First-principles data

| formula | symmetry | system | theory | result | observed |
|---|---|---|---|---|---|
| Au6AgIn3 | P2_1/m | - | PBEsol | D(E) averaged from about 0.4 eV below to about 0.4 eV above E_F 0.316 states/eV per atom | - |
| B2 VRu | Pm-3m | Sb substituting for V, 1 in 16 | PBEsol | D(E) averaged from about 0.4 eV below to about 0.4 eV above E_F 1.427 states/eV per atom; degree of spin polarisation around E_F 23.94 %; total magnetization of the cell 8.143 Bohr magnetons; largest local magnetic moment (spin contribution) 0.644 Bohr magnetons | - |
| YCuBC | P4/nmm | Cu-site Ni, on 1 of 8 sublattice sites | optB88-vdW | D(E) averaged from about 0.4 eV below to about 0.4 eV above E_F 0.299 states/eV per atom | - |
| Ni10Ag2ZnSb3 | Pmm2 | close pair | HSE06 | D(E) averaged from about 0.4 eV below to about 0.4 eV above E_F 0.449 states/eV per atom | - |
| ordered In0.2Ga0.8P0.4Sb0.6 | Cm | Ga-site Si (next to 1 P and 3 Sb), on 1 of 12 sublattice sites | HSEsol | D(E) averaged from about 0.4 eV below to about 0.4 eV above E_F 0.166 states/eV per atom | - |
| MgYAu4Zn2 | R-3m | Y-site Sc, on 1 of 4 sublattice sites | HISS | D(E) averaged from about 0.4 eV below to about 0.4 eV above E_F 0.288 states/eV per atom | - |
| Nb6WRh | Pm-3 | - | mBEEF | D(E) averaged from about 0.4 eV below to about 0.4 eV above E_F 0.966 states/eV per atom | - |
| Nb3Pd2 | I4/mmm | neutral O interstitial, calculated in a cell of 25 atoms | r2SCAN+D3(BJ)-ATM | D(E) averaged from about 0.4 eV below to about 0.4 eV above E_F 0.674 states/eV per atom | - |
| URhSn | P-62m | - | HISS | D(E) averaged from about 0.4 eV below to about 0.4 eV above E_F 0.244 states/eV per atom; degree of spin polarisation around E_F 26.32 %; largest local magnetic moment (spin contribution) 1.989 Bohr magnetons | ordered moment 2.1 μB (for U, neutron scattering) |
| PdSe2 | Pa-3 | Zn substituting for Pd, 1 in 8 | HISS | D(E) averaged from about 0.4 eV below to about 0.4 eV above E_F 0.380 states/eV per atom | - |
| delta′-niobium mononitride | P6_3/mmc | Nb-site Ga, on 1 of 24 sublattice sites | r2SCAN | D(E) averaged from about 0.4 eV below to about 0.4 eV above E_F 0.238 states/eV per atom | - |
| La6CoTe2 | P31m | neutral La monovacancy (14-fold site), calculated in a cell of 27 atoms | PBEsol | D(E) averaged from about 0.4 eV below to about 0.4 eV above E_F 1.050 states/eV per atom | - |
| D019 MoIr3 | - | Mo-site Y, on 1 of 6 sublattice sites | LDA | D(E) averaged from about 0.4 eV below to about 0.4 eV above E_F 0.561 states/eV per atom | - |
| V4MoAl | P4/mmm | - | PBEsol | D(E) averaged from about 0.4 eV below to about 0.4 eV above E_F 0.973 states/eV per atom | - |
| Pt2AuCu9 | P4/mmm | neutral Cu on the Au site, calculated in a cell of 48 atoms | vdW-DF-C09 | D(E) averaged from about 0.4 eV below to about 0.4 eV above E_F 0.327 states/eV per atom | - |
| TiPt8 | I4/mmm | Pt-site Li (next to 11 Pt and 1 Ti), 12.5% Li substitution | HSE06 | D(E) averaged from about 0.4 eV below to about 0.4 eV above E_F 0.411 states/eV per atom | - |